Computed values

Formula, Space group, Case, Theory, Remark, Enthalpy of formation [eV atom⁻¹], measured
Hf1 N2 Nb1, P-6m2, superlattice period 3 + 3, GGA-PBEsol, -, -1.55, -
Al3 Cu1 Li1 Ni1 Y3, P-6, -, optB86b-vdW, -, -0.43, -
HfPd, Cmcm, -, RPA@r2SCAN, -, -0.67, formation enthalpy -134.8 kJ/mol (high-temperature mixing calorimetry at 1400 K)
Au7 Pd2, P-31m, -, rSCAN, doubtful: it includes the strain energy of another functional's geometry, -0.06, -